DFT results

At the PBE level, Sc₂InN₃ in I4/mmm shows a lattice constant a of 3.236 Å, a lattice constant c of 13.83 Å, a density of 5.657 g/cm³, a mean distance to the nearest neighbour of 2.238 Å, a shortest distance from In to its first shell of neighbours of 2.288 Å and a longest distance from In to its first shell of neighbours of 2.377 Å.
According to PBEsol, ordered Ta₀.₄Nb₀.₆N in P6̄m2 has a lattice constant a of 2.931 Å, a lattice constant c of 14.32 Å, a density of 11.08 g/cm³, a mean distance to the nearest neighbour of 2.213 Å, a shortest distance from Ta to its first shell of neighbours of 2.211 Å and a longest distance from Ta to its first shell of neighbours of 2.220 Å.
Measurements on unstrained InSe (rhombohedral, R3m) find a = 4 Å (X-ray diffraction) and a density of 5.53 g/cm³. According to PBE+D3(BJ), γ-InSe in R3m (+2% uniaxial strain along [0001]) has a lattice constant a of 4.026 Å, a lattice constant c of 25.40 Å, a density of 5.414 g/cm³, a mean distance to the nearest neighbour of 2.661 Å, a shortest distance from Se to its first shell of neighbours of 2.661 Å and a longest distance from Se to its first shell of neighbours of 2.661 Å.
At the PBEsol level, Rb4KNaAu2O2 in P4/mmm (-4.5% biaxial strain in the (001) plane) shows a lattice constant a of 5.301 Å, a lattice constant c of 9.796 Å, a density of 5.006 g/cm³, a mean distance to the nearest neighbour of 2.723 Å, a shortest distance from K to its first shell of neighbours of 2.646 Å and a longest distance from K to its first shell of neighbours of 2.646 Å.
According to PBEsol, Cs3AuTe in P63/mmc (at 2 GPa) has a lattice constant a of 8.104 Å, a lattice constant c of 8.616 Å, a density of 4.901 g/cm³, a mean distance to the nearest neighbour of 3.508 Å, a shortest distance from Cs to its first shell of neighbours of 3.370 Å and a longest distance from Cs to its first shell of neighbours of 3.370 Å.
According to PBEsol, B2NP in R3m has a lattice constant a of 2.893 Å, a lattice constant c of 14.42 Å, a density of 3.175 g/cm³ and a mean distance to the nearest neighbour of 1.684 Å.
At the r2SCAN level, In3AlN2P2 in Cmm2 shows a lattice constant a of 7.425 Å, a lattice constant b of 7.639 Å, a lattice constant c of 5.273 Å, a density of 5.123 g/cm³ and a mean distance to the nearest neighbour of 2.159 Å.
Experiment gives Na3AgS2 (Ibam) a = 6.38, b = 12.581, c = 6.896 Å (diffraction, on the paper's own axes). At the PBEsol level, Na₃AgS₂ in Ibam (+1% biaxial strain in the (001) plane) shows a lattice constant a of 6.420 Å, a lattice constant b of 12.56 Å, a lattice constant c of 6.836 Å, a density of 2.903 g/cm³, a mean distance to the nearest neighbour of 2.563 Å and a shortest distance from S to its first shell of neighbours of 2.364 Å.
At the PBE level, Ca₃PbF₈ in Cmmm shows a lattice constant a of 7.972 Å, a lattice constant b of 11.33 Å, a lattice constant c of 3.975 Å, a density of 4.435 g/cm³, a mean distance to the nearest neighbour of 2.404 Å and a shortest distance from Pb to its first shell of neighbours of 2.526 Å.
According to PBEsol, TbCuIn in P6̄2m (-0.75% biaxial strain in the (0001) plane) has a lattice constant a of 7.298 Å, a lattice constant c of 3.962 Å, a density of 9.194 g/cm³, a mean distance to the nearest neighbour of 2.806 Å, a shortest distance from In to its first shell of neighbours of 2.705 Å and a longest distance from In to its first shell of neighbours of 3.295 Å.
At the PBEsol level, Sc₂InGaO₆ in P3̄m1 shows a lattice constant a of 3.368 Å, a lattice constant c of 12.40 Å, a density of 5.049 g/cm³, a mean distance to the nearest neighbour of 2.062 Å, a shortest distance from Ga to its first shell of neighbours of 2.142 Å and a longest distance from Ga to its first shell of neighbours of 2.142 Å.
At the PBEsol level, SrPbTi₂S₆ in P4/mmm (at 2 GPa) shows a lattice constant a of 4.673 Å, a lattice constant c of 9.359 Å, a density of 4.737 g/cm³, a mean distance to the nearest neighbour of 2.530 Å, a shortest distance from Pb to its first shell of neighbours of 3.294 Å and a longest distance from Pb to its first shell of neighbours of 3.304 Å.
At the PBEsol level, WTi₄C₅ in R3̄m shows a lattice constant a of 3.038 Å, a lattice constant c of 37.39 Å, a density of 7.256 g/cm³, a mean distance to the nearest neighbour of 2.146 Å, a shortest distance from W to its first shell of neighbours of 2.157 Å and a longest distance from W to its first shell of neighbours of 2.157 Å.
At the PBE+D3(BJ) level, VSnS₃Se in P3m1 shows a lattice constant a of 3.518 Å, a lattice constant c of 11.36 Å, a density of 4.704 g/cm³ and a mean distance to the nearest neighbour of 2.500 Å.
According to r2SCAN, LaScAl2O6 in Imm2 has a lattice constant a of 5.300 Å, a lattice constant b of 7.414 Å, a lattice constant c of 5.226 Å, a density of 5.399 g/cm³, a mean distance to the nearest neighbour of 1.961 Å and a shortest distance from Al to its first shell of neighbours of 1.872 Å.
At the r²SCAN+D3(BJ) level, PtSTe in P3m1 (at 1.5 GPa) shows a lattice constant a of 3.816 Å, a lattice constant c of 4.818 Å, a density of 9.694 g/cm³, a mean distance to the nearest neighbour of 2.533 Å, a shortest distance from S to its first shell of neighbours of 2.492 Å and a longest distance from S to its first shell of neighbours of 2.492 Å.
According to PBE, SrLuAl4Ge4 in P2/m (+0.8% biaxial strain in the (001) plane) has a lattice constant a of 6.976 Å, a lattice constant b of 4.298 Å, a lattice constant c of 7.406 Å, a density of 4.943 g/cm³, a mean distance to the nearest neighbour of 2.656 Å and a shortest distance from Al to its first shell of neighbours of 2.542 Å.
According to PBEsol, ordered In₀.₅Ga₀.₅P in Pmn2₁ (+2% uniaxial strain along [100]) has a lattice constant a of 4.069 Å, a lattice constant b of 8.018 Å, a lattice constant c of 5.594 Å, a density of 4.486 g/cm³, a mean distance to the nearest neighbour of 2.399 Å and a shortest distance from In to its first shell of neighbours of 2.526 Å.
As measured, unstrained SrTiO3 (I4/mcm) has a = 5.511, c = 7.796 Å (diffraction). As measured, unstrained SrTiO3 (cubic, Pm-3m) has a density of 5.1 g/cm³ (298 K). According to PBEsol, antiferrodistortive strontium titanate (-1.5% uniaxial strain along [001]) has a lattice constant a of 5.520 Å, a lattice constant c of 7.699 Å, a density of 5.196 g/cm³, a mean distance to the nearest neighbour of 2.081 Å, a shortest distance from O to its first shell of neighbours of 1.925 Å and a longest distance from O to its first shell of neighbours of 1.956 Å.
According to PBEsol, a sheet of TaMoS4 has a lattice constant a of 3.231 Å, a lattice constant b of 5.605 Å, a mean distance to the nearest neighbour of 2.413 Å, a height between the outermost atoms of 3.111 Å, a shortest distance from S to its first shell of neighbours of 2.408 Å and a longest distance from S to its first shell of neighbours of 2.449 Å.
At the PBEsol level, MgCdZnS₃ in P3m1 shows a lattice constant a of 3.960 Å, a lattice constant c of 9.789 Å, a density of 3.726 g/cm³ and a mean distance to the nearest neighbour of 2.399 Å.
According to PBEsol, Pt₃CoGeSi₃ in Pm (at 16 GPa) has a lattice constant a of 5.300 Å, a lattice constant b of 3.461 Å, a lattice constant c of 5.823 Å, a density of 12.45 g/cm³, a mean distance to the nearest neighbour of 2.325 Å and a mean distance from the Co site to its 10 nearest neighbours of 2.509 Å.
At the PBEsol level, Tl2Te5 in I4/m shows a lattice constant a of 7.965 Å, a lattice constant c of 7.401 Å, a density of 7.404 g/cm³ and a mean distance to the nearest neighbour of 2.923 Å.
When Na4SiO4 (P-1) is measured, a = 5.576 Å (on the paper's own axes). When unstrained Na4SiO4 (P-1) is measured, the density is 2.65 g/cm³. According to PBE, Na₄SiO₄ (sodium orthosilicate) in P1̄ (-2% uniaxial strain along [010]) has a lattice constant a of 5.644 Å, a lattice constant b of 5.543 Å, a lattice constant c of 8.597 Å, a density of 2.578 g/cm³, a mean distance to the nearest neighbour of 1.963 Å and a shortest distance from Na to its first shell of neighbours of 2.301 Å.